First-principles data

TiSnS4 (P-3m1) (+0.75% biaxial strain in the (0001) plane) was studied in r2SCAN+D3(BJ), where its lattice parameter a equals 3.571 angstrom, its lattice parameter c equals 11.58 angstrom, its mass per unit volume equals 3.830 g cm⁻³, its average nearest-neighbor distance equals 2.501 angstrom, its shortest bond length from S to its first coordination sphere equals 2.457 angstrom and its maximum first-shell S–neighbour separation r_max equals 2.545 angstrom.
Within HISS, cubic AlIrFeHf (F-43m, no. 216) is found to have a volume per atom of 14 Å³/atom.
rhombohedral Li2B (R-3m, no. 166) was studied in r²SCAN, where its mass per unit volume equals 0.936 g cm⁻³, its average nearest-neighbor distance equals 2.349 angstrom, its lattice parameter a equals 3.032 angstrom, its lattice parameter c equals 32.99 angstrom and its first-shell ⟨d⟩ at the Li site equals 2.826 angstrom.
Within PET-OMat-S (machine-learned potential), hexagonal RhSc6P2 (P-62m, no. 189) is found to have a ΔH_f of -0.9 eV atom⁻¹.
orthorhombic TiWHf2Si4 (Pmm2, no. 25) was studied in r2SCAN+SOC, where its density of electronic states g(E) within roughly 0.2 eV on either side of the Fermi level equals 0.530 states/eV per atom.
Within GGA-PBEsol, orthorhombic MoLaN3 (Pmc21, no. 26) (remark: doubtful: it relaxed to a cell whose proportions differ from the given one's by over 8%) is found to have a volume per atom of 13 Å³/atom.
monoclinic CaC2N2Se2 (C2/c, no. 15) (+1.2% uniaxial strain parallel to [010]) was studied in PET-OMat-S (machine-learned potential) (remark: without LO-TO splitting), where its highest optical phonon frequency at Γ equals 2051 cm^-1.
Measurements on BN (hexagonal (layered), P63/mmc) find a smallest direct gap of 6.42 eV (film, 300 K, photocurrent excitation spectroscopy). Within DD-RSH-CAM, cubic boron nitride ((111)-plane biaxial strain: -1%) is found to have a theoretical min. direct gap of 11.64 eV.
orthorhombic PdSe2F (C2221, no. 20) was studied in r²SCAN, where its mass per unit volume equals 6.170 g cm⁻³, its average nearest-neighbor distance equals 2.230 angstrom, its lattice parameter a equals 6.557 angstrom, its lattice parameter b equals 7.822 angstrom, its lattice parameter c equals 5.947 angstrom and its first-shell ⟨d⟩ at the Se site equals 2.263 angstrom.
tetragonal Al2Ga2In3Sb7 (I-4m2, no. 119) was studied in HSE, where its lowest optical phonon frequency at Γ (imaginary shown as negative) equals 33.06 cm^-1.
Within HSE, tetragonal HgCs2F5 (P4/mmm, no. 123) (remark: without LO-TO splitting) is found to have a highest optical phonon frequency at Γ of 444 cm^-1.
Within r²SCAN, cubic TiLi2TeO6 (Fm-3m, no. 225) (remark: doubtful) is found to have a directional harmonic mean hole mass ⟨1/m_h*⟩⁻¹ of 1.368 m0.
trigonal Mo2TiSiC4 (P3m1, no. 156) was studied in MN15-L, where its density of electronic states g(E) within roughly 0.2 eV on either side of the Fermi level equals 0.224 states/eV per atom.
Within MS2, tetragonal Zn2Mg3O5 (I4/mmm, no. 139) (+3.6% [001]/[100] shear strain) is found to have a theoretical electronic band gap of 2.3 eV.
LiBaInSb2 (I-4m2) was studied in PET-OMat-S (machine-learned potential), where its C44 equals 8.74 GPa, its ν (Hill average) equals 0.318, its speed of sound (longitudinal, polycrystalline) equals 3.031 km s⁻¹, its polycrystalline shear wave velocity equals 1.565 km s⁻¹ and its elastic-constant Debye temperature T_D equals 166.4 K.
La2CuAgGe2 (P-6m2) was studied in GGA-PBEsol, where its C33 equals 100.9 GPa, its C44 equals 47.72 GPa, its polarization-averaged intraband plasma energy equals 2.131 eV, its Drude ħω_p (ab-plane component) equals 2.472 eV, its Drude ħω_p (c-axis component) equals 1.188 eV and its orientationally averaged ρλ figure of merit equals 52.47 10⁻¹⁶ Ω m².